Compound	Symmetry	System	Functional	Remark	Result	lab value
(0 0 1)-oriented monoclinic Ni2Fe3 surface	C2/m	16.5 Å film	WC	-	electron work function 4.37 eV	-
triclinic Ti6CN5	P-1	substitutional B impurity at the N site (site 1 of 3), 1 in 10	r2SCAN	-	N(E) within ~0.4 eV of E_F 0.351 states/eV per atom	-
trigonal MoTaSe3Te	P3m1	substitutional Sb impurity at the Se site (site 2 of 3), 3.7% Sb	PBE	doubtful: the cells may differ in a second way, such as a distortion that only some of them made, so their differences needn't come from the stated change	N(E) within ~0.4 eV of E_F 0.364 states/eV per atom	-
monoclinic Ru2Sb2TeS	P2_1	-	PET-OMat-S (machine-learned potential)	-	lowest q = 0 optical phonon frequency ν_opt (minus sign if imaginary) 86.33 cm^-1	-
Zn4SeTe3	Amm2	neutral Te vacancy (site 2 of 2), 32-atom cell	HSE06@PBE	-	calculated width of the largest electronic gap close to E_F 1.501 eV; calculated energy gap between occupied and unoccupied states 1.501 eV	-
hexagonal MoP	P6_3/mmc	neutral P-on-Mo antisite defect (site 2 of 2), 32-atom cell	LAK	-	N(E) within ~0.4 eV of E_F 0.392 states/eV per atom	-
β-Y2Si2O7	C2/m	(110) surface, 5.4 Å film	HSE03	-	calculated direct gap E_g,dir 5.065 eV	-
rhombohedral ordered AlTe0.5Se0.5	R3m	2D sheet, 2 layers	r²SCAN+rVV10	doubtful	E_vac − E_VBM 5.34 eV	-
rhombohedral Ti2SrB2O7	R32	-	PBEsol	-	V/N 15.6 Å³ per atom	-
Ga4TeSeS2	-	2D sheet	GLLB-SC	-	direction-averaged hole mass m_h (harmonic mean) 0.218 m_0	-
CsSnICl2	P4/mmm	-	PBEsol	-	Debye characteristic temperature from elastic data 154.2 K	-
orthorhombic Si2N2O	Cmc2_1	-	TPSS	-	calculated width of the largest electronic gap close to E_F 5.372 eV; calculated energy gap between occupied and unoccupied states 5.372 eV	-
monoclinic Nb2Li2N3F3	C2	-	LDA	doubtful	direction-averaged hole mass m_h (harmonic mean) 1.093 m_0	-
(0 1 0)-oriented orthorhombic Mo2NbTi surface	Imm2	6.6 Å film	PBE	doubtful: it includes the strain energy of another functional's geometry	γ_surf 2.46 J m-2	-
cubic Zn3AgTiP4	P-43m	substitutional Te impurity at the P site, 1 in 16	r2SCAN	-	substitution energy E_sub -0.93 eV	-
BaNCSCl	P21/m	(010) surface, 6.9 Å film	PBEsol	-	nearest-neighbor distance averaged over all atoms 1.960 Å; z_max − z_min of the slab's atomic positions 5.170 Å; shortest interatomic distance 1.184 Å	-
cubic Co	Fm-3m	-	PBEsol	-	N(E) within ~0.4 eV of E_F 1.133 states/eV per atom; spin polarization around the Fermi energy -62.22 %; maximum site-projected spin moment 1.630 μ_B	Co (cubic close-packed (fcc), nanocrystalline, Fm-3m): ordered moment 1.8 μB (film, 21.6 nm, for Co, 300 K, SQUID magnetometry)
Cr2F3Cl3	-	2D sheet	PBEsol	-	maximum site-projected spin moment 2.714 μ_B	-
rhombohedral Zn3BeS3Se	R3m	-	PBE+D3(BJ)	doubtful: it includes the strain energy of another functional's geometry	E_f -0.82 eV/atom	-
monoclinic YLaGeI2	P2/m	-	PET-OMAD-S+D3(BJ) (machine-learned potential)	-	V/N 31.5 Å³ per atom	-
monoclinic ZnHg2Te3	C2	neutral vacant Zn site, 24-atom cell	PBE+D3(BJ)	-	calculated width of the largest electronic gap close to E_F 0.361 eV; calculated energy gap between occupied and unoccupied states 0.000 eV	-
monoclinic ordered AlP0.5As0.5	Pm	-	PET-MAD-S 1.6 (machine-learned potential)	-	bulk modulus K 73 GPa	-
SrPb3	Pm-3m	-	LAK	-	N(E) within ~0.4 eV of E_F 0.401 states/eV per atom	-
hexagonal AgYO2	P6_3/mmc	substitutional Cl impurity at the O site, 1 in 16	vdW-DF-C09	doubtful: the moment doesn't fit the electron count, so bands are partly filled on this k-mesh	cell spin magnetic moment 0.889 μ_B; maximum site-projected spin moment 0.191 μ_B	-
TiSi	-	(010) slab, about 8 Å thick, with Ta for the outermost Ti	PBEsol	-	nearest-neighbor distance averaged over all atoms 2.618 Å; separation of the outermost nuclei along the surface normal 6.413 Å; shortest interatomic distance between a substituted site and the remainder of the film 2.617 Å	-
Mg2Cd3Te5	P1	Sb substituting for Te (site 5 of 5), 1 in 15	LDA	doubtful: the moment doesn't fit the electron count, so bands are partly filled on this k-mesh	calculated width of the largest electronic gap close to E_F 0.617 eV; calculated energy gap between occupied and unoccupied states 0.000 eV	Cd0.6Mg0.4Te (alloy, F-43m): band gap 2.35 eV (film, 5 K)
monoclinic Mo3SeS5	Cm	-	PBE+D3(BJ)	-	mean bond length at the Se site for 3-fold coordination 2.527 Å; mean bond length at the S site for 3-fold coordination 2.399 Å	-
ilmenite SnCdO3	-	-	PBEsol	-	calculated band-gap energy 1.04 eV	band gap 3.07 eV (ilmenite)
trigonal ordered ZnSe0.5Te0.5	P3m1	-	LDA	-	second-order elastic constant C13 35.03 GPa; second-order elastic constant C33 121.1 GPa; second-order elastic constant C44 22.59 GPa	-
(0 0 1)-oriented monoclinic SnGe2O6 surface	C2/c	10.6 Å film	PBEsol	-	E_vac − E_VBM 7.23 eV	-
rhombohedral ordered W0.5Mo0.5N	R3	-	PET-OMat-S (machine-learned potential)	-	V/N 10.1 Å³ per atom	-
3R-WS2	R3m	sheet, 4 layers	HSE06@PBE	doubtful	E_vac − E_CBM 3.58 eV	-